compound & symmetry & functional & V/N [Å3/atom] & measured \\
\hline
NaBa4Sb3O12 & Im-3m & r²SCAN & 14.3 & volume = 14.18 Å³/atom (298 K, diffraction) \\
ZrB12 & Fm-3m & rVV10 & 7.8 & volume = 7.82 Å³/atom (293 K, diffraction) \\